First-principles data

Formula; Symmetry; Case; experiment; Functional; Remark; Result
C4Ge2PbSi5; P3m1, no. 156; -; -; HSEsol; -; average DOS within approximately ±0.4 eV of the Fermi level 0.106 states/eV per atom
Mg4Mn4Si3Ge; I4mm; +1.5% uniaxial strain along [110]; -; DFT (PBEsol); not the ground state; "average DOS within approximately ±0.4 eV of the Fermi level 0.552 states/eV per atom; near-E_F spin polarization -11.87 %; max. atomic spin moment m_s 1.803 μB; E_strain 1.126 meV atom⁻¹; stress along the uniaxial loading direction (positive for tension) 1.625 GPa"
ordered Sn0.25Ge0.75; Cm, no. 8; -; -; HSE06 hybrid DFT; -; average DOS within approximately ±0.4 eV of the Fermi level 0.033 states/eV per atom
zirconium vanadium tungsten nitride Zr4VWN6; C2/m, no. 12; -; -; DFT-LDA; not the ground state; "average DOS within approximately ±0.4 eV of the Fermi level 0.443 states/eV per atom; near-E_F spin polarization 16.31 %; max. atomic spin moment m_s 1.278 μB"
Hf-Rh-Zn compound HfRh2Zn; Immm, no. 71; -; -; HSE06 hybrid DFT; -; average DOS within approximately ±0.4 eV of the Fermi level 0.163 states/eV per atom
hafnium indium nitride HfIn3N4; Pm-3m, no. 221; -; -; DFT (PBEsol); -; "average DOS within approximately ±0.4 eV of the Fermi level 0.253 states/eV per atom; G_Hill 67.83 GPa; Hill-averaged Young's modulus 181.0 GPa; maximum zone-centre vibrational frequency of the computational cell 464.2 cm-1; excess enthalpy over a mechanical mixture of Fm-3m HfN and Fm-3m InN 151.1 meV atom⁻¹; ν (Hill average) 0.334"
zirconium nitride Zr3N; P6322, no. 182; -; -; HSE06 hybrid DFT; -; average DOS within approximately ±0.4 eV of the Fermi level 0.393 states/eV per atom
manganese diboride; Cmmm, no. 65; -; MnB2 (P6/mmm): ordered moment = 2.6 μB (for Mn, 77 K); AM05+SOC; not the ground state; "average DOS within approximately ±0.4 eV of the Fermi level 0.465 states/eV per atom; max. atomic spin moment m_s 1.954 μB; magnitude of the largest atomic orbital magnetic moment 0.006 μB"
Bi2Ge3S6; R3m, no. 160; -; -; vdW-DF2; -; average DOS within approximately ±0.4 eV of the Fermi level 0.207 states/eV per atom
C3SSe2Y6; C2/m, no. 12; -; -; rev-vdW-DF2; -; average DOS within approximately ±0.4 eV of the Fermi level 0.137 states/eV per atom
Ca3Sn2Cu2As4; P-3m1; -; -; r2SCAN meta-GGA; -; average DOS within approximately ±0.4 eV of the Fermi level 0.092 states/eV per atom
Ca-Au-Al compound CaAu3Al2; P6/mmm, no. 191; -; -; DFT-LDA; doubtful; average DOS within approximately ±0.4 eV of the Fermi level 0.416 states/eV per atom
Mg-Y-Mn compound Mg3Y2Mn; P4/mmm, no. 123; -; -; PBEsol+SOC; -; "average DOS within approximately ±0.4 eV of the Fermi level 0.979 states/eV per atom; max. atomic spin moment m_s 3.624 μB; magnitude of the largest atomic orbital magnetic moment 0.020 μB"
La2Sc4In3Ga3; I4/mmm; -; -; SG4; -; "average DOS within approximately ±0.4 eV of the Fermi level 0.671 states/eV per atom; excess enthalpy over a mechanical mixture of P4/mmm LaSc2In3 and P4/mmm LaSc2Ga3 29.40 meV atom⁻¹"
Mn-Fe-Zn-Al compound MnFeZnAl3; I4/mmm, no. 139; -; -; HSE06 hybrid DFT; doubtful: it relaxed to a cell whose proportions differ from the given one's by over 8%; "average DOS within approximately ±0.4 eV of the Fermi level 0.249 states/eV per atom; near-E_F spin polarization -19.43 %; max. atomic spin moment m_s 3.838 μB"
In2PSb; C2/m; -; -; r2SCAN meta-GGA; -; average DOS within approximately ±0.4 eV of the Fermi level 0.428 states/eV per atom
AlB2-type chromium diboride; -; -; ordered moment = 0.5 μB (hexagonal C32 (AlB2-type), single crystal, for Cr, neutron scattering); r²SCAN+rVV10; -; "average DOS within approximately ±0.4 eV of the Fermi level 0.400 states/eV per atom; near-E_F spin polarization 63.29 %; max. atomic spin moment m_s 2.058 μB"
ordered Hf0.5Ti0.5Te2; Imm2, no. 44; -; -; GAM; doubtful: the cell's symmetry or starting geometry may have kept it from a lower structure; average DOS within approximately ±0.4 eV of the Fermi level 0.673 states/eV per atom
MgMnPt2; Pmmm; at 4.5 GPa; -; HSE12; -; "average DOS within approximately ±0.4 eV of the Fermi level 0.189 states/eV per atom; max. atomic spin moment m_s 4.456 μB"
Ru-Pt compound RuPt3; Pm-3m, no. 221; -; -; DFT-LDA; -; average DOS within approximately ±0.4 eV of the Fermi level 1.375 states/eV per atom
NiAu3Al8; Pm-3m; -; -; r2SCAN meta-GGA; doubtful; average DOS within approximately ±0.4 eV of the Fermi level 0.294 states/eV per atom
C4MoNb7; P3m1, no. 156; -; -; HSE06 hybrid DFT; -; "average DOS within approximately ±0.4 eV of the Fermi level 0.312 states/eV per atom; excess enthalpy over a mechanical mixture of P-3m1 CMo2 and P-3m1 CNb2 -5.223 meV atom⁻¹"
Ba2Zn; C2/m; -; -; WC; -; average DOS within approximately ±0.4 eV of the Fermi level 0.875 states/eV per atom
Ti-Nb-V-Co compound Ti8NbVCo2; I4/mmm, no. 139; +2% (001) biaxial strain; -; DFT (PBEsol); -; "average DOS within approximately ±0.4 eV of the Fermi level 1.579 states/eV per atom; E_strain 6.671 meV atom⁻¹; direction-averaged in-plane stress σ_ip (positive for tension) 3.511 GPa"